First-principles data

rhombohedral barium orthovanadate (R-3m, no. 166); revTPSS; theoretical energy band gap 3.86 eV [expt.: band gap 3.57 eV (powder, UV-vis diffuse reflectance)]
melilite-type CdSr2Ge2OS6, using the r²SCAN-relaxed structure; r2SCANh; theoretical energy band gap 3.57 eV [expt.: band gap 3.62 eV (optical)]
wurtzstannite copper cadmium germanium sulfide; HSE06+D3; theoretical energy band gap 1.87 eV [expt.: band gap 2.05 eV (orthorhombic wurtzite-like, quoted from earlier experiment)]
alpha-InCl (P213), on the r2SCAN structure; DD-RSH-CAM with r2SCAN's spin-orbit coupling; theoretical energy band gap 3.09 eV
orthorhombic lead chloride, geometry: r2SCAN-rVV10; G0W0@r2SCAN; theoretical energy band gap 5.67 eV [expt.: band gap 4.86 eV (orthorhombic, 5 K, from n=1 and n=2 excitons, assumed hydrogenic, exciton series)]
monoclinic Pb5S2I6 (C2/m, no. 12), geometry: r2SCAN-rVV10; HSE06 with spin-orbit coupling; theoretical energy band gap 1.93 eV [expt.: band gap 1.73 eV (diffuse reflectance)]
tetragonal thallium selenoiodide (P4/mnc, no. 128), geometry: r2SCAN-rVV10; G0W0@PBE; theoretical energy band gap 2.29 eV [expt.: optical gap 1.86 eV (at an unstated temperature)]
Na2CdGe2Se6 (Cc), on the r2SCAN+rVV10 structure; PBE0; theoretical energy band gap 3.11 eV
mullite-type Fe4Bi2O9, r2SCAN+U relaxed structure; CAM-B3LYP; theoretical energy band gap 6.67 eV [expt.: band gap 2.1 eV (approximate value)]
Mg2GeSe4 (Pnma), on the r2SCAN structure; DD-RSH-CAM with spin-orbit coupling; theoretical energy band gap 2.83 eV [expt.: band gap 2.02 eV (orthorhombic, single crystal)]
NaInO2 (R-3m), on the r2SCAN structure; evGW0; theoretical energy band gap 4.43 eV [expt.: band gap 3.9 eV (rhombohedral delafossite, powder, diffuse reflectance spectroscopy)]
orthorhombic barium orthosilicate (Pnma, no. 62), using the r²SCAN-relaxed structure; B3LYP; theoretical energy band gap 6.84 eV